Calculated properties

potassium palladium carbide (K2PdC2) [P-3m1] | rSCAN | atomic volume: 23.5 Å3/atom
intermetallic MnFeNi6 [P4/mmm] | SevenNet-0 (machine-learned potential) | atomic volume: 11.2 Å3/atom
SbNbS4 [P-6m2] | rVV10 | C33: 45.51 GPa | C44: 3.22 GPa
h-boron nitride [P63/mmc], started as P63/mmc | GFN1-xTB (tight binding) | atomic volume: 9.2 Å3/atom [measured: volume 9.04 Å³/atom (diffraction)]
ZnS [P63mc], +1% biaxial strain in the (0001) plane | PBEsol | CBM effective mass: 0.17 m₀ [measured: unstrained ZnS (F-43m): electron mass 0.2 m_e (infrared cyclotron resonance in pulsed fields)]
germanium(II) fluoride [Pnma] | rev-vdW-DF2 | calculated E_gap: 4.14 eV
ordered Sn0.1Ge0.1Si0.8 [R3m], +1.5% biaxial strain in the (0001) plane | LDA (remark: doubtful: the gap is so narrow that the bands may be crossed or inverted) | calculated E_gap: 0.10 eV
intermetallic NiCu3 [Cmmm], at 6 GPa | AM05 | atomic volume: 10.7 Å3/atom
Ni2NH [P-4m2], at 4 GPa | PET-MAD-S 1.6 (machine-learned potential) | atomic volume: 8.2 Å3/atom
palladium nickel silicide (PdNi3Si4) [Pm], -0.75% biaxial strain in the (001) plane | PBEsol | first-shell Pd bond distance (max.): 2.743 Å | out-of-plane strain normal to (001): 0.727 %
diiron trioxide [R-3c], +1% uniaxial strain along [1-100] | PBE | N(E) within ~0.2 eV of EF: 0.729 states/eV per atom | spin polarization near EF: -98.35 % | maximum atom-resolved spin moment: 0.863 μB | strain energy: -0.453 meV per atom | axial stress under uniaxial loading (tensile positive): 0.613 GPa [measured: unstrained Fe2O3 (α, corundum, R-3c): ordered moment 5 μB (for Fe, approximate, neutron diffraction)]
GePbCSn [P3m1] | r2SCAN | formation energy per atom: 0.77 eV per atom